C6H18N2O10Te2V2 (P21/c): calculated and measured properties

### Volume
| source | value | notes |
|---|---|---|
| r2SCAN+U+rVV10 | 9.26 Å³/atom | calculated |
| expt. | 9.56 Å³/atom | 100 K, diffraction |